Computed values

| Formula | Space group | Case | Method | Remark | Result | measured |
|---|---|---|---|---|---|---|
| Ti4TaGa4Al | C2/m | -1% uniaxial strain along [001] | DFT (PBE) | - | lattice constant a 8.991 Å; lattice constant b 4.011 Å; lattice constant c 8.856 Å; density 7.054 g/cm³; mean distance to the nearest neighbour 2.792 Å; shortest distance from Ti to its first shell of neighbours 2.771 Å | - |
| AuReO4 | I41/a, #88 | - | DFT (PBE) | doubtful | lattice constant a 5.881 Å; mean distance from the Au site to its 8 nearest neighbours 2.737 Å | - |
| Sc2GeSiO7 | Cm, #8 | +0.8% biaxial strain in the (010) plane | DFT (PBE) | - | lattice constant a 6.616 Å; lattice constant b 8.616 Å; lattice constant c 4.902 Å; density 3.689 g/cm³; mean distance to the nearest neighbour 1.766 Å; shortest distance from Si to its first shell of neighbours 1.623 Å | - |
| Mo3SnS8 | P-6m2, #187 | - | r2SCAN+D3(BJ) | - | lattice constant a 3.274 Å; lattice constant c 24.49 Å; density 4.844 g/cm³; mean distance to the nearest neighbour 2.446 Å; shortest distance from Sn to its first shell of neighbours 2.505 Å; longest distance from Sn to its first shell of neighbours 2.505 Å | - |
| NiNb2S5 | Cmcm, #63 | -0.75% biaxial strain in the (010) plane | PBE+D3(BJ) | - | lattice constant a 3.326 Å; lattice constant b 11.94 Å; lattice constant c 14.92 Å; density 4.538 g/cm³; mean distance to the nearest neighbour 2.330 Å; shortest distance from Nb to its first shell of neighbours 2.435 Å | - |
| tetragonal BaTiO3 | - | -1.2% biaxial strain in the (110) plane | DFT (PBE) | - | lattice constant a 3.973 Å; lattice constant c 4.152 Å; density 5.908 g/cm³; mean distance to the nearest neighbour 2.085 Å; shortest distance from Ba to its first shell of neighbours 2.790 Å; longest distance from Ba to its first shell of neighbours 2.955 Å | unstrained BaTiO3 (P4mm): a = 3.996, c = 4.029 Å (powder XRD), density = 6 g/cm³ (300 K) |
| MoO3 | - | nanosheet, +0.5% uniaxial strain in its plane, at right angles to a shortest lattice vector | DFT (PBE) | - | lattice constant a 3.677 Å; lattice constant b 3.949 Å; mean distance to the nearest neighbour 1.766 Å; height between the outermost atoms 6.373 Å; shortest distance from Mo to its first shell of neighbours 1.680 Å; longest distance from Mo to its first shell of neighbours 2.214 Å | - |
| Ag2S | Cmcm | - | DFT (PBEsol) | - | lattice constant a 4.665 Å; lattice constant b 6.925 Å; lattice constant c 7.175 Å; density 7.101 g/cm³; mean distance to the nearest neighbour 2.421 Å; shortest distance from Ag to its first shell of neighbours 2.395 Å | Ag2S (P21/c): density = 7.32 g/cm³ (293 K) |
| LiAg3H4F8 | R-3m, #166 | at 6 GPa | DFT (PBEsol) | - | lattice constant a 6.653 Å; density 4.580 g/cm³; mean distance to the nearest neighbour 1.399 Å; shortest distance from H to its first shell of neighbours 1.107 Å; longest distance from H to its first shell of neighbours 1.140 Å; change in volume -10.81 % | - |
| K2Li8TaNbO10 | P1, #1 | -0.8% biaxial strain in the (010) plane | DFT-LDA | - | lattice constant a 5.651 Å; lattice constant b 5.803 Å; lattice constant c 7.947 Å; density 4.213 g/cm³; mean distance to the nearest neighbour 1.948 Å; shortest distance from Ta to its first shell of neighbours 1.876 Å | - |
| ordered W0.5Mo0.5O3 | Pmm2, #25 | at 5 GPa | DFT (PBE) | - | lattice constant a 3.768 Å; lattice constant b 7.490 Å; lattice constant c 3.938 Å; density 5.614 g/cm³; mean distance to the nearest neighbour 1.820 Å; shortest distance from W to its first shell of neighbours 1.772 Å | - |
| Pt3Cd3SnSb | Pm | -1% biaxial strain in the (100) plane | DFT (PBE) | - | lattice constant a 6.761 Å; lattice constant b 3.751 Å; lattice constant c 6.694 Å; density 11.39 g/cm³; mean distance to the nearest neighbour 2.724 Å; shortest distance from Sn to its first shell of neighbours 2.630 Å | - |
| LuGa3 | Pm-3m | - | DFT (PBE) | - | lattice constant a 4.215 Å; density 8.521 g/cm³; mean distance to the nearest neighbour 2.980 Å; shortest distance from Ga to its first shell of neighbours 2.980 Å; longest distance from Ga to its first shell of neighbours 2.980 Å | a = 4.19 Å (Cu3Au type) |
| Fe | I4/mmm | - | DFT (PBE) | - | lattice constant a 2.417 Å; lattice constant c 3.683 Å; density 8.618 g/cm³; mean distance to the nearest neighbour 2.417 Å | Fe (phase not stated): density = 7900 kg/m³ (100 K) |
| CuCo2As2O8 | P1, #1 | - | PBE+U | - | lattice constant a 5.129 Å; lattice constant b 5.431 Å; lattice constant c 6.775 Å | - |
| TaSi2C3 | P3m1, #156 | -0.5% biaxial strain in the (11-20) plane | DFT (PBE) | - | lattice constant a 3.163 Å; lattice constant c 16.15 Å; density 6.459 g/cm³; mean distance to the nearest neighbour 1.934 Å; shortest distance from Si to its first shell of neighbours 1.899 Å; longest distance from Si to its first shell of neighbours 1.940 Å | - |
| Pb2TiSiO6 | P4/mmm, #123 | at 7.5 GPa | DFT (PBE) | - | lattice constant a 5.335 Å; lattice constant c 3.886 Å; density 8.803 g/cm³; mean distance to the nearest neighbour 2.013 Å; shortest distance from Pb to its first shell of neighbours 2.667 Å; longest distance from Pb to its first shell of neighbours 2.710 Å | - |
| Li2CuW2O8 | P-1, #2 | +1.5% uniaxial strain along [100] | DFT (PBE) | - | lattice constant a 5.168 Å; lattice constant b 5.463 Å; lattice constant c 5.955 Å; density 6.437 g/cm³; mean distance to the nearest neighbour 1.886 Å; shortest distance from Li to its first shell of neighbours 2.017 Å | Li2CuW2O8 (P-1): a = 4.962, b = 5.492, c = 5.884 Å (powder XRD, on the paper's own axes) |
| wurtzite ZnS | P63mc | - | DFT (PBE) | - | lattice constant a 3.846 Å; lattice constant c 6.307 Å; density 4.005 g/cm³; mean distance to the nearest neighbour 2.357 Å; shortest distance from Zn to its first shell of neighbours 2.357 Å; longest distance from Zn to its first shell of neighbours 2.362 Å | a = 3.82, c = 6.26 Å (wurtzite 2H, synthetic), density = 4.09 g/cm³ (wurtzite 2H, X-ray density) |
| YScSi2O7 | C2, #5 | - | DFT (PBE) | - | lattice constant a 6.750 Å; lattice constant b 8.776 Å; lattice constant c 4.735 Å; density 3.654 g/cm³; mean distance to the nearest neighbour 1.741 Å; β of the conventional cell 101.9 ° | - |
| ordered Ge0.0625Si0.9375 | Amm2, #38 | - | DFT (PBEsol) | - | lattice constant a 3.861 Å; lattice constant b 7.722 Å; lattice constant c 21.77 Å; density 2.527 g/cm³; mean distance to the nearest neighbour 2.357 Å; shortest distance from Si to its first shell of neighbours 2.351 Å | - |
| Si7C4Ge3 | Cm | - | DFT (PBE) | - | lattice constant a 25.16 Å; lattice constant b 3.357 Å; lattice constant c 4.876 Å; density 3.800 g/cm³; mean distance to the nearest neighbour 2.019 Å; β of the conventional cell 101.0 ° | - |
| TiSi7C8 | P3m1, #156 | -4.5% biaxial strain in the (0001) plane | DFT-LDA | - | lattice constant a 2.945 Å; lattice constant c 20.65 Å; density 3.647 g/cm³; mean distance to the nearest neighbour 1.831 Å; shortest distance from Ti to its first shell of neighbours 1.932 Å; longest distance from Ti to its first shell of neighbours 2.038 Å | - |
| Cd4ZnS3Se2 | R3m, #160 | +2.4% biaxial strain in the (0001) plane | r2SCAN meta-GGA | - | lattice constant a 4.250 Å; lattice constant c 50.42 Å; density 4.858 g/cm³; mean distance to the nearest neighbour 2.542 Å; shortest distance from Se to its first shell of neighbours 2.446 Å; longest distance from Se to its first shell of neighbours 2.648 Å | - |
| Ta3V3Mn4Ge6 | P-62m, #189 | - | DFT (PBE) | - | lattice constant a 7.320 Å; lattice constant c 4.987 Å | - |
| AlTiNbO6 | P42nm, #102 | +2% uniaxial strain along [110] | DFT (PBEsol) | - | lattice constant a 4.625 Å; lattice constant c 8.784 Å; density 4.662 g/cm³; mean distance to the nearest neighbour 1.927 Å; shortest distance from O to its first shell of neighbours 1.889 Å; longest distance from O to its first shell of neighbours 2.029 Å | - |
| tetradymite-type Sb2SeTe2 | - | - | PBE+D3(BJ) | - | lattice constant a 4.188 Å; lattice constant c 29.31 Å; density 6.465 g/cm³; mean distance to the nearest neighbour 2.987 Å; shortest distance from Te to its first shell of neighbours 2.985 Å; longest distance from Te to its first shell of neighbours 2.985 Å | a = 4.178, c = 29.896 Å (rhombohedral tetradymite, 300 K, hexagonal setting, powder XRD) |
| Sn3Pb3C4Ge2 | P3m1, #156 | - | r2SCAN+rVV10 | - | lattice constant a 3.662 Å; lattice constant c 21.86 Å; density 7.660 g/cm³; mean distance to the nearest neighbour 2.296 Å | - |
| AgCuO4 | Amm2, #38 | - | DFT (PBEsol) | - | lattice constant a 4.293 Å; lattice constant b 2.941 Å; lattice constant c 9.926 Å; density 6.238 g/cm³; mean distance to the nearest neighbour 1.958 Å | - |
| Ta3AlC2 MAX phase | - | -1% biaxial strain in the (0001) plane | DFT (PBEsol) | - | lattice constant a 3.046 Å; lattice constant c 19.26 Å; density 12.74 g/cm³; mean distance to the nearest neighbour 2.285 Å; shortest distance from Al to its first shell of neighbours 2.842 Å; longest distance from Al to its first shell of neighbours 3.046 Å | unstrained Ta3AlC2 (P63/mmc): a = 3.09, c = 19.135 Å (293 K, diffraction), density = 12.2 g/cm³ (theoretical density from lattice parameters) |
| Li2TaNbO6 | R-3, #148 | - | DFT (PBE) | - | lattice constant a 5.210 Å; lattice constant c 13.85 Å; density 5.872 g/cm³; mean distance to the nearest neighbour 1.999 Å | - |
| AlTaO4 | P-4m2 | at 3 GPa | DFT (PBEsol) | - | lattice constant a 3.374 Å; lattice constant c 5.069 Å; density 7.823 g/cm³; mean distance to the nearest neighbour 1.906 Å; shortest distance from O to its first shell of neighbours 1.905 Å; longest distance from O to its first shell of neighbours 1.908 Å | AlTaO4 (alumotantite, Pbcn) at ambient pressure: density = 7.47 g/cm³ |